Calculated properties

| formula | space group | system | experiment | theory | remark | result |
|---|---|---|---|---|---|---|
| alpha-dicobalt silicide | - | (001) surface plane, 13.9 Å film | - | GGA-PBEsol | - | net magnetic moment μ 0.3 μB per atom |
| ordered PbS0.25Se0.75 | C2/m | - | - | GGA-PBEsol | doubtful: it relaxed to a cell whose proportions differ from the given one's by over 8% | volume per atom 28 A^3/atom |
| CuAu-ordered GaAs0.5Sb0.5 | - | neutral Li at an interstitial site (Li_i), under +2.4% of biaxial strain in the (001) plane, 32-atom cell | - | GGA-PBEsol | - | largest displacement magnitude among host-lattice atoms 0.104 angstrom |
| AlBNP | P-6m2 | - | - | PBE+D3(BJ) | - | volume per atom 14 A^3/atom |
| C40 chromium disilicide | - | (0001) surface plane, 10.5 Å film | - | CHGNet 0.3.0 (machine-learned potential) | - | specific surface energy 0.5 J/m^2 |
| Hf2TiSnS8 | Pm | sheet, 1 layer | - | SevenNet-0 (machine-learned potential) | doubtful: it includes the strain energy of another functional's geometry | heat of formation -1.2 eV atom⁻¹ |
| cobalt disilicide | P-3m1 | (11-20) surface plane, 4.2 Å film | - | GGA-PBE | - | specific surface energy 1.4 J/m^2 |
| KAg3 | Pm-3m | - | - | RPBE | doubtful: the cell and its end members may not have kept one structure | ΔE_mix vs. Fm-3m K and Fm-3m Ag 245.8 meV per atom |
| NaCuSe | P4/nmm | (100) surface, 10.1 Å film | - | r²SCAN | - | conduction band minimum below the vacuum level 3.0 eV |
| tin(IV) oxide | P-3m1 | - | SnO2 (P42/mnm): band gap 3.5 eV (n-type electrode) | HSE06@PBE | - | calculated direct gap E_g,dir 3.313 eV |
| Cu3Sn | P6_3/mmc | (0001) surface plane, 8.6 Å film | - | WC | doubtful: it includes the strain energy of another functional's geometry | specific surface energy 1.4 J/m^2 |
| Sb2SeTe2 | R3m | two-dimensional (2D) nanosheet, 2 layers | - | PET-OMAD-S+D3(BJ) (machine-learned potential) | - | cleavage energy E_cl 0.8 J/m^2 |
| ordered Hf0.4Zr0.6N | C2/m | C on the N site (C_N) (next to 3 Hf and 3 Zr), 1 in 15 | - | GGA-PBE | - | density of states within about 0.4 eV of the Fermi energy 0.315 states/eV per atom |
| wurtzite BP | P63mc | As substituting for P, 1 in 18 | - | PBE+D3(BJ) | doubtful: it includes the strain energy of another functional's geometry | substitution energy E_sub 1.0 eV |
| Se | P3121 | - | shear modulus 9 GPa, Young's modulus 24 GPa, C11 18.7 GPa (hexagonal, single crystal, 300 K), C12 7.1 GPa (hexagonal, single crystal, 300 K), C13 25.2 GPa (trigonal, single crystal, 298 K), C33 74.1 GPa (hexagonal, single crystal, 300 K) | PBE+D3(BJ) | - | polycrystalline shear modulus in the Voigt-Reuss-Hill approximation 18.50 GPa; E_Hill 45.29 GPa; elastic constant C11 35.20 GPa; elastic constant C12 9.67 GPa; elastic constant C13 26.03 GPa; elastic constant C33 97.98 GPa |
| ThCr2Si2-type ScCo2Si2 | - | - | - | SevenNet-0 (machine-learned potential) | - | heat of formation -0.8 eV atom⁻¹ |
| C15 ZrV2 | Fd-3m | neutral H at an interstitial site (H_i), 24-atom cell, V-rich | - | GGA-PBEsol | - | energy of formation -0.9 eV |
| orthorhombic platinum monosilicide | - | (001) surface plane, 11.9 Å film | - | vdW-DF-cx | doubtful: it includes the strain energy of another functional's geometry | specific surface energy 2.0 J/m^2 |
| LaSe | - | (001) film, about 9 Å thick, with Lu for the outermost La | - | r²SCAN | - | work function 3.0 eV |
| CsKSnCl6 | F-43m | (110) surface, 3.7 Å film | - | HSE06@PBE | - | conduction band minimum below the vacuum level 3.8 eV |
| Ta3B2 | P4/mbm | (100) surface plane, 6.2 Å film | - | r²SCAN | - | density of states within about 0.2 eV of the Fermi energy 0.717 states/eV per atom |
| Li2HfO3 | C2/c | (010) surface, 13.4 Å film | - | GGA-PBE | - | conduction band minimum below the vacuum level 2.3 eV |
| Rh | Fm-3m | neutral He interstitial, 27-atom cell | - | GGA-PBEsol | - | density of states within about 0.4 eV of the Fermi energy 1.348 states/eV per atom |
| lithium gallium disulfide | Pna2_1 | neutral S vacancy (V_S) (site 2 of 2), 32-atom cell, from the pure elements | - | SCAN | doubtful: it includes the strain energy of another functional's geometry | energy of formation 3.1 eV |
| Ti4Nb2C3N3 | Pm | - | - | GGA-PBEsol | - | heat of formation -1.3 eV atom⁻¹ |
| MgAg | R-3m | - | MgAg (Pm-3m): volume 18.16 Å³/atom (diffraction) | GGA-PBEsol | - | volume per atom 18 A^3/atom |
| disilicon dinitride oxide | Cmc2_1 | neutral Si vacancy (V_Si), 30-atom cell, from the pure elements | - | WC | doubtful: it includes the strain energy of another functional's geometry | energy of formation 12.8 eV |
| ordered Al1.5Ga0.5O3 | Cm | - | - | GGA-PBEsol | - | heat of formation -2.8 eV atom⁻¹ |
| ScGaO3 | Pnma | - | - | HSEsol | - | calculated band gap 6.1 eV |
| Ga3AlO6 | R3 | Ge substituting for Ga (site 2 of 3), 16.7% Ge | - | PBE+D3(BJ) | doubtful: the moment doesn't fit the electron count, so bands are partly filled on this k-mesh | net spin magnetic moment per cell 0.695 Bohr magnetons; maximum local spin moment 0.190 Bohr magnetons |
| ordered Mg0.5Zn0.5O | Cm | Ni on the Zn site (Ni_Zn) (site 1 of 4), 12.5% Ni | - | r²SCAN | doubtful: two programs disagree under PBEsol | calculated HOMO-LUMO gap 1.361 eV |
| rock-salt lead monoselenide | - | - | formation enthalpy -102.9 kJ/mol, or -0.5332 eV/atom (298 K) | PW91 | doubtful: it includes the strain energy of another functional's geometry | heat of formation -0.6 eV atom⁻¹ |